Calculated properties

Within SCAN, Fe₅Co₂Pd₂Pt (space group #38) is found to have a magnetic moment per atom of 1.99 μB/atom.
Experimentally, unstrained AlAs (F-43m) has a volume of 22.67 Å³/atom (diffraction). cubic AlAs (-1% uniaxial strain along [111]) was studied in GFN1-xTB (tight binding), where its average volume per atom equals 21.6 Å^3/atom.
GeScInSe4 (space group I-4m2) (+1% biaxial strain in the (001) plane) was studied in PET-MAD-S 1.6 (machine-learned potential), where its average volume per atom equals 24.6 Å^3/atom.
La₅Bi₃ (space group #193) was studied in PBE, where its average volume per atom equals 34.6 Å^3/atom.
In the lab, unstrained K3TaO8 (I-42m) shows a highest zone-centre phonon of 833 cm⁻¹ (powder, room-temperature Raman). K3TaO8 (space group I-42m) (+1.5% biaxial strain in the (001) plane, other dimensions held) was studied in r2SCAN (remark: without LO-TO splitting), where its highest phonon wavenumber at q = 0 (without LO–TO splitting) equals 899 cm^-1.
Within PBE, Nb₂W₂Mo (space group #139) is found to have a density of states within about 0.2 eV of the Fermi energy of 0.531 states/eV per atom.
Within MACE-MPA-0 (machine-learned potential), Pt₃GeSi (space group #63) is found to have a Voigt–Reuss–Hill shear modulus of 58.15 GPa, a Hill-averaged Young's modulus of 158.6 GPa, a νH of 0.364, a polycrystalline longitudinal sound velocity of 4.333 km s⁻¹, an isotropic aggregate VS of 2.004 km s⁻¹ and an elastic Debye temperature θD of 268.2 K.
PrMnGa₃ (space group #123) was studied in PBE (remark: 4f levels left out), where its calculated Eg sampled on the k-grid (possibly larger than the full-zone gap, set to 0 when less than 0.1 eV) equals 0.00 eV.
BaSrTi₂O₆ (space group #6) (-0.8% biaxial strain in the (100) plane) was studied in PBEsol (remark: doubtful), where its direction-averaged hole mass mh (harmonic mean) equals 1.138 mₑ.
Nb₃WO₈ (space group #10) (-3% uniaxial strain along [010]) was studied in PET-MAD-S 1.6 (machine-learned potential), where its average volume per atom equals 11.4 Å^3/atom.
Within r2SCAN, ScAlN₂ (space group #187) (on the lattice of InAlN2) is found to have a min. optical phonon freq. at Γ (imag. as negative) of -299.6 cm^-1.
Within r2SCAN, Li₂IrCd (space group #216) is found to have a density of states within about 0.2 eV of the Fermi energy of 0.321 states/eV per atom and an avg. Fermi velocity vF of 5.739 10⁵ m/s.
TlCdI3 (space group Cmcm) was studied in PBE (remark: doubtful), where its direction-averaged hole mass mh (harmonic mean) equals 0.953 mₑ.
Within PBE, MgZn₅O₆ (space group #157) (+2% biaxial strain in the (10-10) plane) is found to have an energy relative to the unstrained structure of 5.518 meV atom⁻¹ and an average in-plane normal stress (+ tensile, − compressive) of 3.751 GPa.
zincblende SiSn was studied in PET-MAD-S 1.6 (machine-learned potential), where its Voigt–Reuss–Hill shear modulus equals 27.44 GPa, its Hill-averaged Young's modulus equals 71.12 GPa, its total energy with respect to the P3m1 structure equals 26.45 meV atom⁻¹, its νH equals 0.296, its empirically predicted hardness HV equals 4.143 GPa and its polycrystalline longitudinal sound velocity equals 4.614 km s⁻¹.
Within PET-MAD-S 1.6 (machine-learned potential), MgAl2As2 (space group R-3m) is found to have a bulk modulus K of 66 GPa.
Hf₂SnGeO₈ (space group #71) was studied in r2SCAN, where its calculated minimum direct band gap equals 2.690 eV.
Within PBE, ZrW₂TiSi₄ (space group #6) is found to have a minimum first-shell coordination distance d_min of W of 2.573 angstrom and a largest W–ligand distance in the first coordination shell of 2.702 angstrom.
Within SevenNet-l3i5 (machine-learned potential), HfTa2C3 (space group Immm) (+0.75% biaxial strain in the (001) plane) is found to have an energy relative to the unstrained structure of 2.199 meV atom⁻¹ and an average in-plane normal stress (+ tensile, − compressive) of 3.996 GPa.
Measurements on FeAs (orthorhombic MnP-type, Pnma) find a = 5.442, b = 3.373, c = 6.028 Å (300 K, Pnma setting, diffraction, on the paper's own axes). Measurements on unstrained FeAs (Pnma) find a density of 7.83 g/cm³. MnP-type FeAs (+0.8% biaxial strain in the (001) plane) was studied in PBEsol, where its a-axis lattice constant equals 5.426 angstrom, its b-axis length equals 3.245 angstrom, its unit-cell parameter c equals 5.923 angstrom, its theoretical density equals 8.330 g/cc, its mean distance to the closest neighbouring atom equals 2.309 angstrom and its minimum first-shell coordination distance d_min of As equals 2.309 angstrom.
Within MS2, an isolated sheet of TaMoTe₄ is found to have a workfunction of 5.11 eV.
InBa₂NbO₆ (space group #123) (at 4.5 GPa) was studied in rSCAN, where its calculated minimum direct band gap equals 1.751 eV.
Within r2SCAN, LiCr3O8 (space group Pnnm) (remark: not the ground state) is found to have an E_f of -2.03 eV atom⁻¹.
Within HSE06@PBE, GeSiO4 (space group C2) (+1.5% biaxial strain in the (001) plane, other dimensions held) is found to have a calculated minimum direct band gap of 5.740 eV.